SevenNet-l3i5 (machine-learned potential) gives ordered Ga0.2Al0.8As (R3m) a shear modulus (Hill average) of 30.59 GPa and a Young's modulus (Hill average) of 79.07 GPa.
SevenNet-l3i5 (machine-learned potential) predicts that TiSnGe4O12 (C2) has a shear modulus (Hill average) of 43.69 GPa, a Young's modulus (Hill average) of 110.8 GPa, a highest zone-centre vibration of the computed cell of 905.9 cm⁻¹, an energy of mixing from TiGe2O6 and SnGe2O6 in the C2/c structure of 1.372 meV/atom, a Poisson's ratio (Hill average) of 0.268 and a longitudinal speed of sound in a polycrystal of 5.612 km/s.
MACE-MPA-0+D3(BJ) (machine-learned potential) predicts that Bi3Sb3Se4Te5 (Cm) has a shear modulus (Hill average) of 16.80 GPa and a Young's modulus (Hill average) of 43.15 GPa.
MACE-MPA-0 (machine-learned potential) gives Ag3In4Sb (Pm) a shear modulus (Hill average) of 7.23 GPa and a Young's modulus (Hill average) of 20.47 GPa.
MACE-MPA-0 (machine-learned potential) predicts that Hf4TiSnSi2O16 (P-4m2) has a shear modulus (Hill average) of 64.22 GPa, a Young's modulus (Hill average) of 174.2 GPa, a highest zone-centre vibration of the computed cell of 976.1 cm⁻¹, an energy of mixing from Hf2SnSiO8 and Hf2TiSiO8 in the I-4m2 structure of 0.929 meV/atom, a Poisson's ratio (Hill average) of 0.356 and a longitudinal speed of sound in a polycrystal of 6.469 km/s.
MACE-MPA-0 (machine-learned potential) gives MgNiCr2O8 (C2/m) a shear modulus (Hill average) of 38.93 GPa, a Young's modulus (Hill average) of 96.98 GPa, a highest zone-centre vibration of the computed cell of 947.1 cm⁻¹, an energy of mixing from MgCrO4 and NiCrO4 in the Cmcm structure of 0.508 meV/atom, a Poisson's ratio (Hill average) of 0.246 and a longitudinal speed of sound in a polycrystal of 5.764 km/s.
DFT (PBE) gives ordered Al0.5In0.5N (P-4m2) a shear modulus (Hill average) of 78.62 GPa, a Young's modulus (Hill average) of 201.8 GPa, a highest zone-centre vibration of the computed cell of 632.9 cm⁻¹, an energy of mixing from InN and AlN in the F-43m structure of 63.12 meV/atom, a Poisson's ratio (Hill average) of 0.283 and a longitudinal speed of sound in a polycrystal of 6.953 km/s.
MACE-MPA-0 (machine-learned potential) predicts that MoGeSi (Pmn2_1) has a shear modulus (Hill average) of 119.2 GPa, a Young's modulus (Hill average) of 295.8 GPa, a Poisson's ratio (Hill average) of 0.241, a longitudinal speed of sound in a polycrystal of 6.961 km/s, a transverse speed of sound in a polycrystal of 4.068 km/s and an elastic Debye temperature of 543.3 K.
PET-OMat-S (machine-learned potential) gives NiZnAs2Te2 (Pmn2_1) (remark: doubtful: it relaxed to a cell whose proportions differ from the given one's by over 8%) a shear modulus (Hill average) of 12.72 GPa, a Young's modulus (Hill average) of 35.04 GPa, a Poisson's ratio (Hill average) of 0.378, a longitudinal speed of sound in a polycrystal of 3.395 km/s, a transverse speed of sound in a polycrystal of 1.506 km/s and an elastic Debye temperature of 170.6 K.
r2SCAN meta-GGA gives GaAl2N3 (Cmc2_1) a shear modulus (Hill average) of 125.8 GPa, a Young's modulus (Hill average) of 313.7 GPa, a Poisson's ratio (Hill average) of 0.247, a Vickers hardness (empirical estimate) of 19.00 GPa, a longitudinal speed of sound in a polycrystal of 9.356 km/s and a transverse speed of sound in a polycrystal of 5.425 km/s.
SevenNet-l3i5 (machine-learned potential) predicts that BaSrCuO3 (Pmmn) has a shear modulus (Hill average) of 45.13 GPa and a Young's modulus (Hill average) of 115.4 GPa.
PET-OMat-S (machine-learned potential) gives CuInSSe (Cc) a shear modulus (Hill average) of 22.77 GPa and a Young's modulus (Hill average) of 60.45 GPa.
DFT (PBE) predicts that ordered Ge1.5Si1.5N4 (P-6) has a shear modulus (Hill average) of 97.50 GPa, a Young's modulus (Hill average) of 251.6 GPa, an elastic constant C11 of 332.1 GPa, an elastic constant C12 of 158.0 GPa, an elastic constant C13 of 92.36 GPa and an elastic constant C33 of 450.6 GPa.
MACE-MPA-0+D3(BJ) (machine-learned potential) predicts that In4Se3S (Pm) has a shear modulus (Hill average) of 17.05 GPa, a Young's modulus (Hill average) of 42.89 GPa and a Poisson's ratio (Hill average) of 0.258.
SevenNet-l3i5 (machine-learned potential) predicts that CuPt-ordered In0.5Ga0.5Sb has a shear modulus (Hill average) of 14.52 GPa, a Young's modulus (Hill average) of 37.85 GPa, an elastic constant C11 of 55.77 GPa, an elastic constant C12 of 23.72 GPa, an elastic constant C13 of 19.62 GPa and an elastic constant C33 of 51.98 GPa.
SevenNet-l3i5 (machine-learned potential) gives α-Sn a shear modulus (Hill average) of 5.95 GPa, a Young's modulus (Hill average) of 16.63 GPa, an elastic constant C11 of 34.68 GPa, an elastic constant C12 of 22.81 GPa and an elastic constant C44 of 5.97 GPa. Experimentally, it has a C11 of 69 GPa (inelastic neutron scattering), a C12 of 29.3 GPa (inelastic neutron scattering) and a C44 of 36.2 GPa (inelastic neutron scattering). Experimentally, Sn (I41/amd) has a shear modulus of 18.4 GPa (cast) and a Young's modulus of 55 GPa (polycrystal, rolled).
PET-MAD-S 1.6 (machine-learned potential) gives ordered Hf0.5Ti0.5S2 (Pc) a shear modulus (Hill average) of 45.54 GPa and a Young's modulus (Hill average) of 118.7 GPa.
PET-OMat-S (machine-learned potential) gives Cr2Te3 (R-3) a shear modulus (Hill average) of 26.36 GPa, a Young's modulus (Hill average) of 62.64 GPa, an elastic constant C11 of 70.53 GPa, an elastic constant C12 of 17.06 GPa, an elastic constant C13 of 19.52 GPa and an elastic constant C33 of 50.82 GPa.
EAM (force field) predicts that NiAg2Al5 (Pmm2) (remark: doubtful: it relaxed to a cell whose proportions differ from the given one's by over 8%) has a shear modulus (Hill average) of 32.94 GPa and a Young's modulus (Hill average) of 89.44 GPa.
DFT (PBE) predicts that tetragonal SrTiO3 (I4/mcm) has a shear modulus (Hill average) of 87.73 GPa, a Young's modulus (Hill average) of 224.1 GPa, an elastic constant C11 of 299.3 GPa, an elastic constant C12 of 81.57 GPa, an elastic constant C13 of 109.8 GPa and an elastic constant C33 of 309.8 GPa. Measurements on SrTiO3 (Pm-3m) find a Young's modulus of 267 GPa. Measurements on SrTiO3 (perovskite, Pm-3m) find a shear modulus of 116.78 GPa (298 K, Hill average of single-crystal elastic constants, ultrasonic pulse).
r2SCAN meta-GGA gives HfSc3N4 (Pm-3m) a shear modulus (Hill average) of 185.0 GPa, a Young's modulus (Hill average) of 439.4 GPa, a highest zone-centre vibration of the computed cell of 548.8 cm⁻¹, an energy of mixing from HfN and ScN in the Fm-3m structure of -75.18 meV/atom, a Poisson's ratio (Hill average) of 0.188 and a longitudinal speed of sound in a polycrystal of 8.443 km/s.
PET-OMAD-S (machine-learned potential) predicts that ordered Mg0.5Zn0.25Hg0.25Se0.25Te0.75 (Pm) has a shear modulus (Hill average) of 13.49 GPa, a Young's modulus (Hill average) of 36.43 GPa, a highest zone-centre vibration of the computed cell of 284.3 cm⁻¹ and an energy of mixing from Mg2Hg2SeTe3 and Mg2Zn2SeTe3 in the Pm structure of 6.109 meV/atom.
PET-MAD-S 1.6 (machine-learned potential) predicts that ordered Al0.5Ga0.5As (P4/mmm) has a shear modulus (Hill average) of 41.53 GPa, a Young's modulus (Hill average) of 107.0 GPa and an energy of mixing from AlAs and GaAs in the Fm-3m structure of 1.850 meV/atom.
MACE-MPA-0 (machine-learned potential) predicts that ordered Mg0.5Cd0.5Cr2Se4 (F-43m) has a shear modulus (Hill average) of 21.37 GPa, a Young's modulus (Hill average) of 57.73 GPa, a highest zone-centre vibration of the computed cell of 279.4 cm⁻¹, an energy of mixing from CdCr2Se4 and MgCr2Se4 in the Fd-3m structure of -0.745 meV/atom, a Poisson's ratio (Hill average) of 0.351 and a longitudinal speed of sound in a polycrystal of 4.275 km/s.